DFT results

| crystal | space group | system | method | remark | highest zone-center phonon [cm-1] | lab value |
|---|---|---|---|---|---|---|
| Nb1 Ru1 Ta2 | P4/mmm | -2.25% biaxial strain in the (100) plane | HSEsol+SOC | without LO-TO splitting | 278 | - |
| As2 Mo1 | C2/m | - | PET-MAD-S 1.6 (machine-learned potential) | without LO-TO splitting | 274 | - |
| Br4 Li1 Y1 | C2/m | - | rVV10 | without LO-TO splitting | 256 | - |
| Ga1 Rh1 Ru1 Zr1 | F4̄3m | +2.25% shear strain between [110] and [001] | r2SCAN | without LO-TO splitting | 221 | - |
| As2 F1 O4 Tl1 | C2/m | - | PBEsol | without LO-TO splitting | 552 | - |
| Sb2 Se3 | P2₁/m | - | PBEsol | without LO-TO splitting | 211 | Sb2 Se3 (orthorhombic Pbnm, Pnma): highest zone-centre phonon = 213.3 cm⁻¹ (single crystal, Raman spectroscopy) |
| N2 Se1 Th2 | P3̄m1 | -1% uniaxial strain along [1-100] | r2SCAN | without LO-TO splitting | 488 | - |
| cubic AgTaO₃ | - | - | PBEsol | without LO-TO splitting | 554 | - |